Calculated properties

[r2SCAN meta-GGA] C-type La2O3 (remark: without LO-TO splitting): highest optical phonon frequency at Γ = 512 cm-1 [experiment: La2O3 (P-3m1): highest zone-centre phonon 408 cm⁻¹ (single crystal, Raman spectroscopy)]
[r2SCAN meta-GGA] Ge2 Pd8 Si1 (space group C2/m, No. 12): incompressibility = 166 GPa
[r2SCAN meta-GGA] TiVGeC (space group P63mc): incompressibility = 178 GPa
[HSE06+D3] Br2 C1 Sc2 (space group R-3m, No. 166): total magnetic moment per atom = 0.00 μB per atom
[r2SCAN+rVV10] In1 Na1 Te2 (space group Ibam, No. 72): total magnetic moment per atom = 0.00 μB per atom
[r2SCAN meta-GGA] Se1 Ta2 Te2 (space group P21/m, No. 11): calculated density = 9.91 g/cm^3, ΔE vs. competing phases = 58 meV atom⁻¹, cohesive energy of the solid = 5.12 eV per atom, density of states at the Fermi level = 0.42 per eV per atom
[r2SCAN meta-GGA] O9 Sc2 V4 (space group P-3c1, No. 165), (01-11) surface: γ_surf = 1.52 J m-2
[r2SCAN meta-GGA] NiAs-type CuSn (space group P63/mmc, No. 194): r2SCAN product λ⟨ω²⟩ of EPC constant and mean square phonon frequency = 62 meV², logarithmic average phonon frequency ω_log in r2SCAN = 11.0 meV
[full matrix elements in PBEsol, on HSE06's bands] Al2 Ge1 N4 Zn1 (space group Pmn21, No. 31), carriers: both: μe from full e–ph matrix elements = 770 cm²/(V s), hole mobility calculated with full matrix elements = 33 cm²/(V s)
[r2SCAN+rVV10] chalcopyrite ZnSnAs2 (space group I-42d), (110) surface: ionisation energy = 5.08 eV
[BSE on r2SCAN] Ba4SrO5 (space group I4/m): O K-edge XLD = 0.55 Mb, BSE depth of the lowest-energy O K-edge XAS peak below the CBM = -0.7 eV
[HSE06 with independent particles, at 193 nm] tetragonal Rb2KScF6: refractive-index anisotropy Δn at 193 nm from the HSE06 electronic structure (when below the direct energy gap) = 0.002, index of refraction at λ = 193 nm (HSE06, if hν is below the direct bandgap) = 1.50
[Eliashberg theory (on r2SCAN's linear response, with PBEsol's spin-orbit correction)] C3 Hf2 Ti2 (space group C2/m, No. 12): electronic heat capacity coefficient calculated with r2SCAN, after any correction for spin-orbit interaction = 7.07 mJ/(mol K²), superconducting transition temperature from anisotropic Eliashberg theory in r2SCAN, including any correction for spin-orbit coupling = 0.0 K, electron-phonon interaction constant λ = 0.26, superconducting critical temperature Tc (isotropic Migdal–Eliashberg, r2SCAN, with any spin–orbit coupling correction) = 0.0 K, product λ⟨ω²⟩ of EPC constant and mean square phonon frequency in r2SCAN, with any SOC correction = 635 meV², logarithmically averaged phonon energy ħω_log = 36.3 meV
[r2SCAN+rVV10] Ruddlesden-Popper Ba4Zr3S10 (space group I4/mmm, No. 139): G = 36 GPa, elastic modulus = 93 GPa
[optB86b-vdW] Ag2HgSnTeSe3 (space group P1): calculated density = 6.31 g/cm^3, ΔE vs. competing phases = 54 meV atom⁻¹
[r2SCAN meta-GGA] As2 Lu1 Ni4 (space group P42/mnm, No. 136): total magnetic moment per atom = 0.00 μB per atom
[r2SCAN meta-GGA] antiperovskite Er3TlC (space group Pm-3m, No. 221) (remark: 4f moments left out): total magnetic moment per atom = 0.00 μB per atom
[a symmetry test for piezoelectricity] Ga2 Mg2 N4 Sr1 (space group P4/m, No. 83): maximum electromechanical coupling coefficient k_t² = 0.0 %, d33,max = 0.0 pC/N, absolute c-axis piezoelectric strain coefficient d33 = 0.0 pC/N, largest e33 over all crystal orientations = 0.00 C/m², highest e31,f of a substrate-clamped film = 0.00 C/m², maximum longitudinal piezoelectric voltage coefficient = 0.0 mV m/N
[r2SCAN+U] Fe2 Mo1 O9 Sr3 (space group P21/c, No. 14): atomic volume = 12.3 Å³/atom
[r2SCAN+rVV10] N2 Sr1 Ti1 (space group P4/nmm, No. 129), (001) surface: γ_surf = 0.91 J m-2
[r2SCAN meta-GGA] Mg2Pt2Ga (space group C2/c), (001) surface: electron work function = 3.99 eV
[Boltzmann equation in r2SCAN] Mg2SnGeP4 (space group I-4): ratio of coherence conductivity κc to total lattice thermal conductivity κL at room temperature (BTE with the r2SCAN functional) = 0.58 %, lattice thermal conductivity anisotropy ratio κ_max/κ_min at room temperature (BTE, r2SCAN) = 1.09, smallest principal value of the lattice thermal conductivity tensor at room temperature from the Boltzmann transport equation with r²SCAN = 17.55 W/(m·K), r2SCAN BTE mode-averaged phonon linewidth normalized by frequency at room temperature = 0.71 %, avg. lattice thermal conductivity (LTC) at room temperature with the r2SCAN meta-GGA = 18.1 W/(m·K)
[r2SCAN meta-GGA] Nb2 O7 Sn2 (space group C2/m, No. 12), (11-1) surface: γ_surf = 0.28 J m-2
[r2SCAN meta-GGA] Ga2 Mg1 Zr2 (space group P4/mbm, No. 127): atomic volume = 19.3 Å³/atom
[HSE06 hybrid DFT] O12 Te1 Y6 (space group R-3, No. 148): theoretical bandgap = 4.95 eV
[r2SCAN meta-GGA] Li2 Mn1 S4 Si1 (space group I-4, No. 82): atomic volume = 20.0 Å³/atom
[r2SCAN+rVV10] ilmenite-type MgGeO3 (space group R-3, No. 148): G = 110 GPa, elastic modulus = 277 GPa
[r2SCAN meta-GGA] S2 Sc2 Te1 (space group Immm, No. 71): E_f = -1.93 eV per atom
[HSE06 hybrid DFT] Cd3BeSe4 (space group P-43m): lattice thermal conductivity along the most conductive direction at room temperature from the Boltzmann transport equation with HSE06 = 6.10 W/(m·K), HSE06 gain in phonon thermal conductivity at room temperature on removing isotope scattering = 3.78 %
[r2SCAN+rVV10] Rb2 S7 Sb4 (space group P21/c, No. 14), (001) surface: γ_surf = 0.27 J m-2
[r2SCAN meta-GGA] In1 Na1 P2 Se6 (space group Fdd2, No. 43), (111) surface (remark: may be polar): γ_surf = 0.20 J m-2
[r2SCAN, with independent particles] Gd2 Mg1 Ni2 (space group P4/mbm, No. 127): film extinction coefficient at 248 nm = 2.03, refractive index n of the film at 248 nm = 1.14